Calculated properties

BiPtS (#198) / HSE06 hybrid DFT (remark: without LO-TO splitting) / highest optical phonon frequency at Γ 261 cm-1
InAu2O4 (#88) / MACE-MPA-0 (machine-learned potential) (remark: without LO-TO splitting) / highest optical phonon frequency at Γ 505 cm-1
A15 SnV3 (#223) / DFT (PBEsol) (remark: without LO-TO splitting) / highest optical phonon frequency at Γ 264 cm-1
CS14 (#166), at 1.5 GPa / r2SCAN+D3(BJ) (remark: without LO-TO splitting) / highest optical phonon frequency at Γ 1551 cm-1
MnFe3S4 (P-42m) / SevenNet-0 (machine-learned potential) (remark: without LO-TO splitting) / highest optical phonon frequency at Γ 439 cm-1
Au2Ag3 (P2/m) / SevenNet-l3i5 (machine-learned potential) (remark: without LO-TO splitting) / highest optical phonon frequency at Γ 149 cm-1
ScSbSTe2 (#44) / SevenNet-l3i5 (machine-learned potential) (remark: without LO-TO splitting) / highest optical phonon frequency at Γ 273 cm-1
AlGaIn2Sb4 (#38), -0.5% biaxial strain in the (001) plane / MACE-MPA-0 (machine-learned potential) (remark: without LO-TO splitting) / highest optical phonon frequency at Γ 282 cm-1
Au5Ni4 (#139) / EAM (force field) (remark: without LO-TO splitting) / highest optical phonon frequency at Γ 180 cm-1
CTe2 (#60), at 1.5 GPa / PET-OMat-S+D3(BJ) (machine-learned potential) (remark: without LO-TO splitting) / highest optical phonon frequency at Γ 1020 cm-1
PdNiPt10 (#10) / EAM (force field) (remark: without LO-TO splitting) / highest optical phonon frequency at Γ 202 cm-1
InKSe (#63) / PET-MAD-S 1.6 (machine-learned potential) (remark: without LO-TO splitting) / highest optical phonon frequency at Γ 190 cm-1
ZnSnSSe (#160) / DFT-LDA (remark: without LO-TO splitting) / highest optical phonon frequency at Γ 308 cm-1
Y2OS2 (#129) / rVV10 (remark: without LO-TO splitting) / highest optical phonon frequency at Γ 523 cm-1
B20 FeSi, at 12 GPa / r2SCAN meta-GGA (remark: without LO-TO splitting) / highest optical phonon frequency at Γ 522 cm-1 [expt.: FeSi (cubic B20, P213) at ambient pressure: highest zone-centre phonon = 436 cm⁻¹ (Raman scattering)]
SnNi4Pt3 (#12) / DFT (PBEsol) (remark: without LO-TO splitting) / highest optical phonon frequency at Γ 244 cm-1